Computed values

CsCuBr3 (No. 139) by MACE-MPA-0 (machine-learned potential) => volume 33.1 Å³/atom [experimental value: CsCuBr3 (C2221): volume 30.98 Å³/atom (diffraction)]
Mg2Hf7O16 (No. 148) by DFT-r2SCAN => calculated band gap 4.22 eV
ordered Al0.5Ga0.5Te (No. 129), (001) in-plane biaxial strain of -1% by DFT-r2SCAN (remark: doubtful: the k-mesh, or the interpolation on it, may be too coarse) => density of states within about 0.2 eV of the Fermi level 0.416 states/eV per atom
Pt3Cu4 (No. 160) by PET-OMAD-S (machine-learned potential) => shear modulus (Hill average) 74.22 GPa, Young's modulus (Hill average) 198.0 GPa, elastic constant C11 351.9 GPa, elastic constant C12 147.6 GPa, elastic constant C13 124.2 GPa, elastic constant C33 300.7 GPa
L10-ordered PtFe by DFT-PBEsol (remark: not the ground state) => density of states within about 0.4 eV of the Fermi level 1.184 states/eV per atom, largest spin moment on one atom 2.817 μB, magnetocrystalline anisotropy (positive for an easy axis) -1.562 meV/atom, magnetocrystalline anisotropy per volume (positive for an easy axis) -18.80 MJ/m³, orbital moment of the most magnetic element 0.072 μB [experimental value: ordered moment 2.8 μB (for Fe, by neutron diffraction, on a bulk sample); PtFe (L1_0, P4/mmm): magnetic anisotropy constant 6.6 MJ/m³ (uniaxial Ku)]
ordered Sr0.5Ca0.5P2 (No. 5), P = 2 GPa by DFT-HSE06 (remark: doubtful: the k-mesh, or the interpolation on it, may be too coarse) => density of states within about 0.2 eV of the Fermi level 0.164 states/eV per atom
C4H8N2O2Se (No. 2) by HSE06+D3 => volume 9.9 Å³/atom
Co3Bi (No. 139) by DFT-r2SCAN => longitudinal speed of sound in a polycrystal 3.762 km/s, transverse speed of sound in a polycrystal 1.588 km/s, elastic Debye temperature 220.5 K